Calculated properties

TPSS predicts that YBiO₂Cl₂ (No. 99) (1 + 1 superlattice) has a computed VBM–CBM gap of 2.9 eV.
DFT (PBE) gives Li₂MgGeO₄ (No. 12) a computed VBM–CBM gap of 3.5 eV. As measured, Li2MgGeO4 (orthorhombic Pmn2_1, Pmn21) has a band gap of 5.47 eV (powder, 300 K, diffuse reflectance spectroscopy).
revTPSS gives RbAgY₂F₈ (No. 10) (1 + 1 superlattice) a computed VBM–CBM gap of 3.1 eV.
DFT (PBEsol) gives Cd₄S₂TeSe (No. 6) (1 + 1 superlattice) a computed VBM–CBM gap of 0.2 eV.